{"compound": "InSb2Se4Br", "space_group": "C2/m", "expt.": "volume 27.35 Å³/atom (293 K, diffraction)", "method": "RPBE", "remark": "it relaxed far from the starting structure", "atomic volume [A^3/atom]": 42.0}
{"compound": "lanthanum hexaboride", "space_group": "No. 221", "expt.": "volume 10.26 Å³/atom (diffraction)", "method": "rVV10", "atomic volume [A^3/atom]": 10.3}
{"compound": "double perovskite lanthanum magnesium titanate", "expt.": "volume 12.10 Å³/atom (diffraction)", "method": "hybrid DFT (HSE06)", "atomic volume [A^3/atom]": 12.2}
{"compound": "chromic sulphate", "space_group": "No. 148", "expt.": "volume 12.30 Å³/atom (diffraction)", "method": "B3LYP", "atomic volume [A^3/atom]": 12.9}